Simulation summary

ordered Ga₀.₈Al₀.₂P [No. 160] by DFT (PBEsol) => cell volume per atom 20 Å³/atom
ordered Sn₀.₅Ge₀.₅ [No. 216] by DFT (PBEsol) => cell volume per atom 29 Å³/atom
H2 K1 Na1 S1 Se1 [No. 6] by PET-OMat-S+D3(BJ) (machine-learned potential) => cell volume per atom 21 Å³/atom
Ag4 Ta1 W3 [No. 229] by PET-OMat-S (machine-learned potential) => cell volume per atom 17 Å³/atom
NiAgCu2 [P3m1] by DFT (PBEsol) => cell volume per atom 13 Å³/atom
Sc4AlN5 [C2/m] by SevenNet-0 (machine-learned potential) => cell volume per atom 11 Å³/atom
Fe3Ni2 [Fmmm] by DFT (PBE) => cell volume per atom 11 Å³/atom
Ca1 Pd2 Si2 [No. 139] by DFT (PBEsol) => cell volume per atom 17 Å³/atom
ordered Mg₀.₂₅Cd₀.₇₅O [No. 221] by DFT (r2SCAN) => cell volume per atom 12 Å³/atom
cubic SrTaO₃ by DFT (PBE) => cell volume per atom 13 Å³/atom
LiNbO3-type NiTiO₃ by PET-OMat-S (machine-learned potential) (remark: not the ground state) => cell volume per atom 10 Å³/atom; vs experiment: NiTiO3 (R-3): volume = 10.08 Å³/atom (diffraction)
Mg2ZnCdCl8 [P-1] by MACE-MPA-0+D3(BJ) (machine-learned potential) => cell volume per atom 22 Å³/atom
S1 Se1 W1 [No. 160] by PBE+D3(BJ) => cell volume per atom 19 Å³/atom
Hf1 O8 Ta1 Ti2 [No. 12] by DFT (PBEsol) => cell volume per atom 11 Å³/atom
Nb4CrN5 [I4/mmm] by DFT (PBEsol) (remark: not the ground state) => cell volume per atom 10 Å³/atom
As2 Ti1 [No. 58] by DFT (PBEsol) => cell volume per atom 17 Å³/atom
C1 N1 Nb1 Zr1 [No. 123] by DFT (PBE) => cell volume per atom 12 Å³/atom
ordered Sn₀.₆₂₅Si₀.₃₇₅ [No. 215] by GFN1-xTB (tight binding) => cell volume per atom 29 Å³/atom
C2 Ta1 V1 [No. 123] by DFT (r2SCAN) => cell volume per atom 10 Å³/atom
zinc-blende GaSb [No. 216] by DFT (PBEsol) => cell volume per atom 29 Å³/atom
Ge1 Si1 Ti1 [No. 22] by DFT (PBE) => cell volume per atom 15 Å³/atom
BAl3P4 [Cc] by PET-OMat-S (machine-learned potential) => cell volume per atom 18 Å³/atom
rock-salt PbTe [Fm-3m] by DFT (PBEsol) => cell volume per atom 33 Å³/atom; vs experiment: volume = 33.61 Å³/atom (298 K, diffraction)
K4 P2 Sb1 [No. 63] by DFT (PBE) => cell volume per atom 34 Å³/atom